Computed values

| compound | symmetry | system | theory | remark | result | experiment |
|---|---|---|---|---|---|---|
| RuCuO4 | - | film with its surfaces parallel to the (010) planes, ~9 Å thick ({100} of the parent tetragonal lattice), outermost O replaced by S | GGA-PBEsol | - | computed bandgap energy 0.00 eV | - |
| CsSrBi | P4/nmm, tetragonal | (1 0 1) surface plane, 9.6 Å slab | HSE | - | avg. NN distance rNN 3.578 Å; vertical distance between the film's topmost and bottommost nuclei 7.953 Å; minimum atomic pair distance r_min 3.349 Å | - |
| Rh2O3(II)-type Fe2O3 | Pbcn | (100) surface, 3.4 Å film | DFT-LDA | doubtful: it includes the strain energy of another functional's geometry | γ_surf 0.89 J/m² | Fe2O3 (haematite, R-3c): mean surface energy 1.357 J/m² (surface free energy in vacuo) |
| Ag2SO3 | P2_1/c, monoclinic | (0 0 1) surface plane, 9.4 Å slab | HSE | - | CBM depth below vacuum 2.89 eV | - |
| KNaPb2Br6 | R3, rhombohedral | substitutional Al impurity at the Pb site (site 1 of 2), substitution level 1/6 | SOGGA | doubtful: the moment doesn't fit the electron count, so bands are partly filled on this k-mesh | total spin moment per cell 0.778 μB; largest local magnetic moment (spin contribution) 0.141 μB | - |
| Sr3NiAu | C2/m, monoclinic | - | PET-OMat-S (machine-learned potential) | - | lowest zone-center optical phonon frequency (negative if imaginary) 25.32 cm⁻¹ | - |
| Tl2O | R-3m, rhombohedral | - | DFT-LDA | doubtful: the gap is so narrow that the bands may be inverted | directional harmonic mean hole mass ⟨1/mh*⟩⁻¹ 0.102 m₀ | - |
| MgCdZnSe3 | P3m1, trigonal | (11-20) surface plane, 8.3 Å slab | HSE | - | ionization energy 6.46 eV | - |
| InGaZnO4 | R3m | B substituting for Ga, 1 in 4 | optB88-vdW | - | computed largest spacing between adjacent energy levels near the Fermi level 0.865 eV; computed gap between the highest occupied and lowest unoccupied levels 0.865 eV | undoped InGaZnO4 (R-3m): band gap 3.27 eV (powder, optical gap) |
| wurtzite BP | P63mc | Zn substituting for B, 1 in 36 | r²SCAN | - | computed largest spacing between adjacent energy levels near the Fermi level 0.953 eV; computed gap between the highest occupied and lowest unoccupied levels 0.000 eV | undoped BP (F-43m): band gap 2.0 eV (298 K) |
| AsSeCl | P3m1, trigonal | - | r2SCAN+D3(BJ) | - | computed bandgap energy 1.32 eV | - |
| VSnS4 | Imma, orthorhombic | - | HISS | - | largest local magnetic moment (spin contribution) 1.696 μB | - |
| Mo2V2S7Te | P3m1, trigonal | neutral vacancy on the Mo sublattice (6-fold site), 36-atom supercell, elemental reference states | HSE06+D3(BJ) | doubtful: it includes the strain energy of another functional's geometry | energy of formation 7.14 eV | - |
| Fr2N2Br | C2/m, monoclinic | (0 1 0) surface plane, 9.9 Å slab | optPBE-vdW | - | density of electronic states g(E) within roughly 0.2 eV on either side of the Fermi level 0.889 states/eV per atom | - |
| Ti2CrAg | P4/mmm, tetragonal | substitutional Fe impurity at the Cr site, 12.5% Fe substitution | r²SCAN | - | density of electronic states g(E) within roughly 0.4 eV on either side of the Fermi level 0.881 states/eV per atom | - |
| B3NPAs | Cm, monoclinic | neutral N-on-As antisite, 24-atom supercell, elemental reference states | HSE | doubtful: it includes the strain energy of another functional's geometry | energy of formation -0.18 eV | - |
| NbAu2 | P6/mmm, hexagonal | (10-10) surface plane, 16.0 Å slab | r²SCAN | - | γ_surf 2.07 J/m² | - |
| Zr3NbAl2C2 | P3m1, trigonal | neutral vacancy on the Al sublattice (next to 6 Al, 3 Nb and 3 Zr), 32-site supercell | GGA-PBEsol | - | density of electronic states g(E) within roughly 0.4 eV on either side of the Fermi level 0.517 states/eV per atom | - |
| RbLiMoO4 | Cc, monoclinic | - | DD-PBE0 | - | computed largest spacing between adjacent energy levels near the Fermi level 8.295 eV; computed gap between the highest occupied and lowest unoccupied levels 8.295 eV | - |
| Nb7Pt | R-3m, rhombohedral | - | HSE | - | density of electronic states g(E) within roughly 0.4 eV on either side of the Fermi level 0.606 states/eV per atom | - |
| CuZnBi | F-43m, cubic | substitutional Te impurity at the Bi site, 25% Te substitution | PBEsol+SOC | doubtful | density of electronic states g(E) within roughly 0.4 eV on either side of the Fermi level 0.291 states/eV per atom | - |
| AgSbS2 | P4mm, tetragonal | (1 0 0) surface plane, 5.5 Å slab | r²SCAN | - | avg. NN distance rNN 2.459 Å; vertical distance between the film's topmost and bottommost nuclei 3.149 Å; minimum atomic pair distance r_min 2.375 Å | - |
| PtIrGeSi3 | Cm | - | SOGGA | - | volume per atom 15.9 Å³ per atom | - |
| Ta6Fe7 | R-3m | (10-11) surface, 8.2 Å film | r²SCAN | - | γ_surf 3.02 J/m² | - |
| HfZrRuRh | F-43m, cubic | (1 1 0) surface plane, 9.1 Å slab | GGA-PBEsol | - | density of electronic states g(E) within roughly 0.2 eV on either side of the Fermi level 0.577 states/eV per atom | - |
| MnIr2Co | I-4m2, tetragonal | - | PBEsol+DMFT | - | largest persistent d-electron local moment in the paramagnet 2.191 μB; largest instantaneous d-electron local moment 2.820 μB | - |
| Zr2Ti2N3 | C2/m, monoclinic | (0 0 1) surface plane, 10.2 Å slab | r²SCAN | - | γ_surf 2.11 J/m² | - |
| InTaO4 | Cmmm, orthorhombic | (1 0 0) surface plane, 10.1 Å slab | HISS | doubtful: it includes the strain energy of another functional's geometry | γ_surf 2.65 J/m² | - |
| In2Al2BP5 | Cm | - | r²SCAN | - | E_f -0.38 eV per atom | - |
| CrSbSe3 | Pnma, orthorhombic | substitutional Hg impurity at the Sb site, substitution level 1/8 | r²SCAN | - | substitution energy E_sub 1.32 eV | - |
| LuVO3 | Pnma | - | HSE | - | computed bandgap energy 2.44 eV | - |
| Rb4Zn2PbSn | Amm2 | - | GGA-PBEsol | - | E_f -0.12 eV per atom | - |